DFT results

1. 3R-zirconium(II) chloride (R3m): GGA-PBEsol lattice constant a 3.362 Å, lattice constant c 20.650 Å; vs expt.: a = 3.38 Å (3-layer polytype)
2. fcc Ca (Fm-3m): BEEF-vdW volume 43 Å³/atom; vs expt.: volume 43.93 Å³/atom (298 K, diffraction)
3. zinc-blende boron antimonide: HSE06, corrected for spin-orbit coupling calculated least direct gap 3.14 eV
4. AuCu3-type YbIn3: HSE06 lattice constant a 4.682 Å; vs expt.: a = 4.611 Å (diffraction)
5. FeGe(OH)6 (P1): GGA-PBE spin moment of Fe 3.42 μB
6. cesium erbium zinc telluride CsErZnTe3 (Cmcm): rev-vdW-DF2 volume 35 Å³/atom; vs expt.: volume 35.01 Å³/atom (153 K, diffraction)
7. rutile manganese difluoride (P4_2/mnm): B3LYP Debye temperature 398 K; vs expt.: Debye temperature 393 K (from elastic constants)
8. NaCl-type silver monofluoride: vdW-DF3-opt2 TO phonon at Γ 186 cm⁻¹; vs expt.: zone-centre TO phonon 176 cm⁻¹ (low temperature)
9. Li2MoO3(TeO3) (P2_1/c): AM05 lattice constant a 5.362 Å, lattice constant b 13.178 Å, lattice constant c 8.474 Å, cell angle β 124.85 degrees
10. klockmannite CuSe (P63/mmc): optB86b-vdW lattice constant a 4.007 Å, lattice constant c 17.367 Å; vs expt.: a = 3.938, c = 17.25 Å (klockmannite)
11. Li3NiCoMnO6 (C2): vdW-DF2 net moment 0.1 μB/atom
12. CaIrO3 (Cmcm): SCAN spin moment of Ir 0.40 μB
13. calcite-type ferric borate: rVV10 spin moment of Fe 3.67 μB; vs expt.: ordered moment 4.7 μB (for Fe, 77 K)
14. BN (F-43m): optB88-vdW (remark: without LO-TO splitting) top optical phonon 1023 cm-1; vs expt.: highest zone-centre phonon 1055 cm⁻¹ (zinc blende, UV Raman)
15. cerium hexaboride (CeB6) (Pm-3m): rev-vdW-DF2 spin moment of Ce 0.69 μB; vs expt.: ordered moment 0.7 μB (CaB6 type, for Ce, 1.3 K)
16. cubic cerium(IV) oxide: vdW-DF-cx energy of formation -3.5 eV/atom; vs expt.: formation enthalpy -1088.7 kJ/mol (cerianite, 298.15 K)